Simulation summary

Task: estimate the revTPSS result for O3-NaScO₂.
Answer: V/N 11.8 Å³/atom
Experimentally, it has a volume of 11.77 Å³/atom (diffraction).

Q: What does r²SCAN give for Ru1 Y2 (Pnma)?
A: The V/N is 24.1 Å³/atom.

Task: estimate the r²SCAN result for C2 Ga1 Nb4 (P6₃/mmc).
Answer: V/N 14.4 Å³/atom

Q: What does r²SCAN give for B4 Mn1 Ti3 (Pmmm)?
A: The V/N is 9.7 Å³/atom.

Q: What does rev-vdW-DF2 give for InAsS3 (Cm)?
A: The V/N is 21.7 Å³/atom.

Task: estimate the r²SCAN result for Li4 P3 Sr1 (I4/mmm).
Answer: V/N 17.8 Å³/atom

Task: estimate the r²SCAN result for V4Zn5 (I4/mmm).
Answer: V/N 13.7 Å³/atom
Experiment gives it a volume of 14.22 Å³/atom (diffraction).

Task: estimate the r²SCAN result for K2 O7 S2 (C2/c).
Answer: V/N 14.9 Å³/atom
In the lab, it shows a volume of 14.95 Å³/atom (diffraction).

Q: What does r2SCAN+U give for perovskite TbVO₃ (Pnma)?
A: The V/N is 11.3 Å³/atom.

Q: What does BEEF-vdW give for Al3 Fe2 Si1 (Fd-3m)?
A: The V/N is 12.9 Å³/atom.

Task: estimate the r²SCAN result for C1 Fe2 Pr2 Si2 (C2/m).
Answer: V/N 17.6 Å³/atom

Q: What does r²SCAN give for Fe13 Ge3 (Pm-3m)?
A: The V/N is 12.0 Å³/atom.

Task: estimate the r²SCAN result for La3Zn2Ge2 (Immm) (no spin).
Answer: V/N 25.5 Å³/atom

Q: What does r²SCAN give for Mn3Se2S4 (P3m1)?
A: The V/N is 20.4 Å³/atom.

Q: What does r²SCAN give for Eu3HgO (Pm-3m)?
A: The V/N is 25.1 Å³/atom.

Q: What does r²SCAN give for Hf3 Ni1 P2 (Pnma)?
A: The V/N is 16.2 Å³/atom.

Q: What does r2SCAN+rVV10 give for Na4 O5 Rb2 Zn2 (P4₂/mnm) (nonmagnetic calculation)?
A: The V/N is 16.2 Å³/atom.

Task: estimate the r²SCAN result for Ag4 Al4 Sc3 (Immm).
Answer: V/N 18.4 Å³/atom

Q: What does r2SCAN+rVV10 give for Cs2 Te2 Zn1 (Ibam)?
A: The V/N is 41.9 Å³/atom.

Q: What does r²SCAN give for Au3 Ga2 Y1 (C2/m)?
A: The V/N is 18.9 Å³/atom.

Q: What does r²SCAN give for Mn3 Pd7 (I4/mmm)?
A: The V/N is 14.8 Å³/atom.

Task: estimate the r²SCAN result for Ba3 Ga4 Ir4 (I-43m).
Answer: V/N 22.4 Å³/atom

Q: What does HSE06 give for In1 Na1 Te2 (Ibam)?
A: The V/N is 32.1 Å³/atom.
When In1 Na1 Te2 (I4/mcm) is measured, the volume is 31.53 Å³/atom (diffraction).

Task: estimate the r²SCAN result for CeRuGe5 (C2/m).
Answer: V/N 19.6 Å³/atom